Calculations on ZnPdMg2 (P4/mmm) (-2% axial strain in the [110] direction) with GGA-PBE (remark: without LO-TO splitting) yield an ω_max(Γ) of 287 cm-1.
With optB88-vdW, we obtain for 1T-HfS2 (P-3m1) a calculated direct band gap of 1.918 eV.
Calculations on SnSiO4 (Cc) with MACE-MPA-0 (machine-learned potential) yield a V/N of 22.0 A^3/atom.
In experiments on Si0.5Ge0.5 (diamond-type random alloy, Fd-3m), the highest zone-centre phonon is 490 cm⁻¹ (film, 300 K, Raman scattering). With GGA-PBEsol, we obtain for zinc blende SiGe (remark: without LO-TO splitting) an ω_max(Γ) of 406 cm-1.
Calculations on 3C-GaP (-2% equibiaxial strain in (110)) with PET-OMAD-S (machine-learned potential) yield an E_strain of 8.297 meV per atom and an average in-plane stress (σ_xx + σ_yy)/2 (tensile > 0) of -3.362 GPa.
Calculations on Zn5Ni4Pt (C2/m) (-3% axial strain in the [100] direction) with GGA-PBE (remark: doubtful) yield a density of states at the Fermi energy of 0.257 states/eV per atom.
Calculations on Al4AsSb3 (I-42m) (+1.2% equibiaxial strain in (001)) with GGA-PBEsol yield a direction-averaged hole mass m_h (harmonic mean) of 0.172 m_e, an E_strain of 2.019 meV per atom and an average in-plane stress (σ_xx + σ_yy)/2 (tensile > 0) of 0.986 GPa.
With PBE+D3(BJ), we obtain for In2TeSe (R3m) a V/N of 31.9 A^3/atom.
Calculations on AlCuLi2As2 (R3m) (external pressure of 2.5 GPa) with GGA-PBEsol yield a volume change of -3.646 %.
With DFT-LDA, we obtain for a 2D sheet of FeS a near-Fermi-level density of states (DOS, window half-width ≈ 0.2 eV) of 0.481 states/eV per atom.
With PBE+D3(BJ), we obtain for Mo3WSe3Te5 (Pm) (-3% equibiaxial strain in (001)) a near-Fermi-level density of states (DOS, window half-width ≈ 0.4 eV) of 0.329 states/eV per atom, an E_strain of 21.68 meV per atom and an average in-plane stress (σ_xx + σ_yy)/2 (tensile > 0) of -5.275 GPa.
With PET-MAD-S 1.6 (machine-learned potential), we obtain for Nb3Ta3C2N4 (Cm) (external pressure of 2.5 GPa) a V/N of 10.7 A^3/atom.
With GGA-PBE, we obtain for WAs2O7 (P2_1/c) (+0.8% equibiaxial strain in (010)) a calculated direct band gap of 2.764 eV.
Experimentally, Mg2SiO4 (Pnma) at ambient pressure has a density of 3.2 g/cm³ (theoretical density). Calculations on Mg2SiO4 (C2/m) (external pressure of 7.5 GPa) with r²SCAN yield a crystal density of 3.341 g/cc, a mean NN distance of 1.752 Å and a minimum pair distance r_min around Mg sites of 1.978 Å.
Measurements on unstrained Si3N4 (P63/m) find an electronic permittivity of 4. Calculations on β-Si3N4 (P6_3/m) (biaxially strained by +3.6% in the (0001) plane, cell otherwise fixed) with GGA-PBEsol yield a lowest ω_opt(Γ) (< 0 if imaginary) of 190.4 cm-1 and a relative permittivity ε_r (electronic contribution, averaged over directions) of 4.441.
Calculations on Co10Pd5Ni (Pm) (-1% uniaxial strain along [001]) with EAM (force field) yield an E_strain of 0.758 meV per atom and a uniaxial tensile stress (negative in compression) of -1.956 GPa.
Calculations on IrRu (P-6m2) (-3% equibiaxial strain in (0001)) with GGA-PBEsol yield an out-of-plane strain normal to (0001) of 1.710 %.
With PET-OMat-S (machine-learned potential), we obtain for GaIn2P3 (P3m1) a ΔE_f of -0.27 eV atom⁻¹.
With GW (G₀W₀@PBE), we obtain for GaInAl2O6 (R3) a calculated direct band gap of 5.357 eV.
With r²SCAN, we obtain for SrBaF2Cl2 (Imma) a maximum distance from Cl to its first-shell neighbors of 3.670 Å.
Experiment gives unstrained Ga2ZnSe4 (I-4) a highest zone-centre phonon of 259 cm⁻¹ (room-temperature Raman). Calculations on defect chalcopyrite Ga2ZnSe4 (-2% equibiaxial strain in (001)) with GGA-PBEsol (remark: without LO-TO splitting) yield an ω_max(Γ) of 262 cm-1.
In the lab, Mn2V2O7 (alpha, triclinic, P-1) shows an ordered moment of 5.19 μB (single crystal, for Mn, 4 K, single-crystal neutron diffraction refinement). With r²SCAN, we obtain for β-Mn2V2O7 (C2/m) a highest spin moment of any atom of 4.440 μ_B.
Calculations on MnFe3 (R-3m) with DFT-LDA yield a V/N of 10.3 A^3/atom.
Experimentally, ZnCa2N2 (I4/mmm) has an optical gap of 1.6 eV (roughly, an indirect gap, at 300 K, by diffuse reflectance, on a polycrystal). With HSE, we obtain for ZnCa2N2 (I4/mmm) (lattice fixed to that of Sr2ZnN2) a calculated E_g of 1.62 eV.
Calculations on PbAs2S4 (Pnma) (-1.5% axial strain in the [001] direction) with HSE06@PBE yield a calculated E_g of 1.36 eV.
With PET-OMat-S (machine-learned potential), we obtain for Mg3SbH3 (Pm-3m) a lowest ω_opt(Γ) (< 0 if imaginary) of -444.3 cm-1.
In the lab, Sn6Mn6Hf (P6/mmm) shows an ordered moment of 2.18 μB (powder, for Mn, 2 K, neutron diffraction). Calculations on Sn6Mn6Hf (P6/mmm) (AFM stacking of FM (10-11) layers) with GGA-PBEsol yield a near-Fermi-level density of states (DOS, window half-width ≈ 0.4 eV) of 1.000 states/eV per atom, a highest spin moment of any atom of 2.394 μ_B and an energy relative to the FM-initialized state of 184.4 meV per Mn atom.
With HSE06@PBE, we obtain for TaO2H (P42/mmc) (at 4.5 GPa) a calculated direct band gap of 3.069 eV.
Calculations on RuNiGe2 (Pmc21) (-1.2% biaxial strain in the (001) plane) with PET-OMat-S (machine-learned potential) yield an E_strain of 2.677 meV per atom and an average in-plane stress (σ_xx + σ_yy)/2 (tensile > 0) of -2.509 GPa.
As measured, WSSe (P3m1) has an optical gap of 1.84 eV (film, 1 layer, photoluminescence band centre). Calculations on WSSe (Cm) (-1.5% axial strain in the [010] direction) with vdW-DF-cx yield a calculated E_g of 0.92 eV.
With GGA-PBEsol, we obtain for GeV3C3Sn (Pmm2) (at 4 GPa) a calculated E_g of 0.00 eV.
Calculations on NiPdGe2 (Pmn2_1) (-1.2% equibiaxial strain in (001)) with PET-OMat-S (machine-learned potential) yield an E_strain of 2.206 meV per atom and an average in-plane stress (σ_xx + σ_yy)/2 (tensile > 0) of -1.946 GPa.